DFT results

Cr5Ge3 in I4/mcm; rVV10; E_f: 0.1 eV per atom
EuIrGe3 in I4mm, no. 107; r2SCAN0; μ_spin(Eu): 6.92 μ_B
orthorhombic PbCl2; rev-vdW-DF2; cell length a: 7.599 angstrom; cell length b: 4.536 angstrom; lattice constant c: 9.115 angstrom [measured: a = 7.605 Å (compiled crystal data, on the paper's own axes)]
cubic RuSe2; DFT-LDA; mean atomic volume: 17 Å³ per atom [measured: volume 17.42 Å³/atom (diffraction)]
Ti3O5(OH)2 in C2/m; vdW-DF-cx; E_f: -2.6 eV per atom
monoclinic perovskite BiMnO3 in C2/c, no. 15; PBEsol, harmonic, on the crystal relaxed again in that (remark: without LO-TO splitting); highest optical phonon frequency at Γ: 528 cm-1 [measured: highest zone-centre phonon 637.4 cm⁻¹ (300 K, Raman scattering)]
MnAl2O4 spinel; DFT (PBEsol); computed minimum direct band gap: 2.30 eV
Na2B8O13 in P21/c, no. 14; r2SCAN meta-GGA; E_f: -2.6 eV per atom [measured: formation enthalpy -5902.8 kJ/mol (298 K)]
orthorhombic CsPbBr3 in Pnma; r2SCAN+rVV10; electronic dielectric constant: 4.11
layered LiCoO2 in R-3m; r2SCANh (remark: the highest of several in any direction); longitudinal-optical (LO) phonon frequency at the Brillouin zone center: 727 cm-1
chalcopyrite LiGaTe2; PBE0; cell length a: 6.354 angstrom; lattice constant c: 11.829 angstrom [measured: a = 6.338, c = 11.701 Å (chalcopyrite, 300 K, powder XRD)]
orthorhombic YTiO3; rVV10; computed energy gap: 0.0 eV [measured: band gap 1.0 eV (perovskite, Mott insulator)]
Cd4As2Br3 in Pa-3, no. 205; DFT (PBEsol); computed energy gap: 1.0 eV
InSb; AM05; longitudinal velocity of sound: 3.50 km/s; shear-wave speed: 1.95 km/s; TD: 196 K [measured: longitudinal speed of sound 3.59 km/s (293 K), transverse speed of sound 1.91 km/s (293 K), Debye temperature 200 K (calorimetric, limit at 0 K)]
Y3Fe5O12 in Ia-3d, no. 230; LAK; E_f: -2.6 eV per atom [measured: formation enthalpy -4980 kJ/mol (cubic garnet, powder, 298 K, oxide melt drop solution calorimetry)]
β-FeB in Pnma; r2SCAN0; cell length a: 5.634 angstrom; cell length b: 2.962 angstrom; lattice constant c: 4.276 angstrom [measured: a = 5.51, b = 2.95, c = 4.06 Å (powder, room-temperature XRD, on the paper's own axes)]
defect chalcopyrite HgGa2Se4 in I-4; PBE0; mean atomic volume: 26 Å³ per atom
monoclinic Al2Mo3O12; r2SCAN+D3 (remark: D3 may have made this false); electronic dielectric constant: 3.14
TbN in Fm-3m; HSE06+D3 (remark: 4f levels left out); computed minimum direct band gap: 1.04 eV
Re3B in Cmcm, no. 63; r2SCAN+D3; cell length a: 2.888 angstrom; cell length b: 9.317 angstrom; lattice constant c: 7.257 angstrom [measured: a = 2.89, b = 9.313, c = 7.258 Å (diffraction, on the paper's own axes)]
SrAl2O4 in P21, no. 4; r2SCAN+D3; cell length a: 5.151 angstrom; cell length b: 8.770 angstrom; lattice constant c: 8.398 angstrom; interaxial angle β: 93.51 deg [measured: a = 8.444, b = 8.822, c = 5.16 Å (298 K, powder diffraction, on the paper's own axes)]
Ba2BiFeS5 in Pnma, no. 62; PBE+U; computed energy gap: 1.2 eV [measured: band gap 1.28 eV (orthorhombic Pnma, powder, UV-vis-NIR absorption)]
Tl3VS4 in I-43m; HSE06 hybrid DFT; computed minimum direct band gap: 2.91 eV [measured: band gap 1.8 eV]
BaMnF4 in Cmc21; revTPSS, Reuss's bound, as under hydrostatic pressure; bulk modulus B0: 50 GPa